formula & space group & case & method & remark & result & lab value \\
\hline
trigonal copper aluminum oxide & P3m1 & - & PBE+U+D3(BJ) & doubtful & density of states within about 0.2 eV of the Fermi level 0.121 states/eV per atom & - \\
beta-cobalt & - & - & GGA-PBE & - & density of states within about 0.2 eV of the Fermi level 1.188 states/eV per atom; mean Fermi velocity 3.697 10⁵ m/s; spin polarisation near the Fermi level -74.44 %; shear modulus (Hill average) 101.3 GPa; Young's modulus (Hill average) 262.1 GPa; elastic constant C11 292.1 GPa & Young's modulus = 199.7 GPa (β (fcc), 298 K), C11 = 225 GPa (298 K); Co (hcp, P63/mmc): shear modulus = 76.4 GPa \\
monoclinic Au$_{4}$H$_{3}$N$_{3}$ & C2 & fixed Au$_{4}$N$_{3}$F$_{3}$ cell & GGA-PBE & - & density of states within about 0.2 eV of the Fermi level 0.485 states/eV per atom & - \\
orthorhombic NbRh & Pmma & uniaxial [010] strain of -2% & r²SCAN & - & density of states within about 0.2 eV of the Fermi level 0.902 states/eV per atom; mean Fermi velocity 4.394 10⁵ m/s; uniaxial stress, positive in tension -7.309 GPa & - \\
In2PAs & R-3m & - & r²SCAN & - & density of states within about 0.2 eV of the Fermi level 0.530 states/eV per atom; mean Fermi velocity 6.540 10⁵ m/s & - \\
rhombohedral Cu$_{3}$Ni$_{3}$Sn$_{2}$ & R$\bar{3}$m & under an applied pressure of 4 GPa & GGA-PBE & - & density of states within about 0.2 eV of the Fermi level 0.417 states/eV per atom & - \\
Ta2VTiSi4 & Pmm2 & - & r²SCAN & - & density of states within about 0.2 eV of the Fermi level 0.415 states/eV per atom & - \\
orthorhombic HfSi$_{4}$TaZr$_{2}$ & Pmmm & under an applied pressure of 1.5 GPa & GGA-PBEsol & - & density of states within about 0.2 eV of the Fermi level 0.494 states/eV per atom & - \\
cubic C$_{3}$GeSi$_{4}$ & P$\bar{4}$3m & ε = +1% along [111], all other strain components zero & GGA-PBE & doubtful & density of states within about 0.2 eV of the Fermi level 0.111 states/eV per atom & - \\
monoclinic BCCo$_{2}$Fe$_{2}$ & Pm & ε = +3% along [100], all other strain components zero & GGA-PBEsol & - & density of states within about 0.2 eV of the Fermi level 0.885 states/eV per atom; spin polarisation near the Fermi level -55.00 %; largest spin moment on one atom 1.768 μB; uniaxial stress, positive in tension 9.476 GPa & - \\
orthorhombic Ge$_{5}$SiSn$_{4}$ & Imm2 & +3% (001) biaxial strain & r²SCAN & - & density of states within about 0.2 eV of the Fermi level 0.059 states/eV per atom; energy relative to the unstrained cell 14.47 meV/atom; mean in-plane stress, positive in tension 2.722 GPa & - \\
rhombohedral Ge$_{2}$PbSi$_{7}$ & R3m & - & GFN1-xTB (tight binding) & - & density of states within about 0.2 eV of the Fermi level 0.183 states/eV per atom; shear modulus (Hill average) 28.42 GPa; Young's modulus (Hill average) 74.67 GPa; elastic constant C11 105.2 GPa; elastic constant C12 46.86 GPa; elastic constant C13 43.49 GPa & - \\
orthorhombic FeMn$_{2}$PtZn$_{4}$ & Pmmm & - & GGA-PBEsol & - & density of states within about 0.2 eV of the Fermi level 0.636 states/eV per atom; spin polarisation near the Fermi level -50.87 %; largest spin moment on one atom 3.174 μB & - \\
monoclinic Ge$_{2}$MoRu & P2$_{1}$ & - & GGA-PBEsol & - & density of states within about 0.2 eV of the Fermi level 0.650 states/eV per atom & - \\
rhombohedral AsCdClMn & R3m & -2% (10$\bar{1}$0) biaxial strain & GGA-PBE & not the ground state; doubtful & density of states within about 0.2 eV of the Fermi level 0.381 states/eV per atom; spin polarisation near the Fermi level -42.11 % & - \\
trigonal BP$_{2}$Sc & P$\bar{3}$m1 & uniaxial [0001] strain of -1.5% & PBE+D3(BJ) & - & density of states within about 0.2 eV of the Fermi level 0.455 states/eV per atom; energy relative to the unstrained cell 2.649 meV/atom; uniaxial stress, positive in tension -4.221 GPa & - \\
monoclinic C$_{3}$GeSi$_{3}$Sn & Cm & - & rSCAN & - & density of states within about 0.2 eV of the Fermi level 0.038 states/eV per atom & - \\
tetragonal N$_{3}$Nb$_{2}$Zr$_{2}$ & I4/mmm & ε = +3.6% along [110], all other strain components zero & DFT-LDA & - & density of states within about 0.2 eV of the Fermi level 0.480 states/eV per atom & - \\
rhombohedral Al$_{4}$Mo$_{2}$NiRh & R$\bar{3}$m & under an applied pressure of 4 GPa & revPBE & - & density of states within about 0.2 eV of the Fermi level 1.099 states/eV per atom & - \\
VSnS4 & - & sheet & GGA-PBE & - & density of states within about 0.2 eV of the Fermi level 0.422 states/eV per atom; spin polarisation near the Fermi level 70.59 %; largest spin moment on one atom 0.806 μB & - \\
Ag3Cu3Sn2 & Pm & -1.5% biaxial strain in the (001) plane & GGA-PBEsol & - & density of states within about 0.2 eV of the Fermi level 0.280 states/eV per atom; mean in-plane stress, positive in tension -2.357 GPa & - \\
L10 iron platinum & - & +1% (001) biaxial strain & SCAN & - & density of states within about 0.2 eV of the Fermi level 0.608 states/eV per atom; mean Fermi velocity 5.399 10⁵ m/s; spin polarisation near the Fermi level -56.02 %; largest spin moment on one atom 3.246 μB; energy relative to the unstrained cell 2.490 meV/atom; mean in-plane stress, positive in tension 3.201 GPa & FePt (P4/mmm): ordered moment = 2.8 μB (for Fe, by neutron diffraction, on a bulk sample) \\
rhombohedral Al$_{4}$CoPd & R$\bar{3}$m & under an applied pressure of 10 GPa & r²SCAN & - & density of states within about 0.2 eV of the Fermi level 0.424 states/eV per atom & - \\
Cu3Au-type MnNi$_{3}$ & - & - & TPSS & - & density of states within about 0.2 eV of the Fermi level 0.860 states/eV per atom; spin polarisation near the Fermi level 2.67 %; largest spin moment on one atom 3.212 μB & ordered moment = 3.5 μB (for Mn, neutron diffraction) \\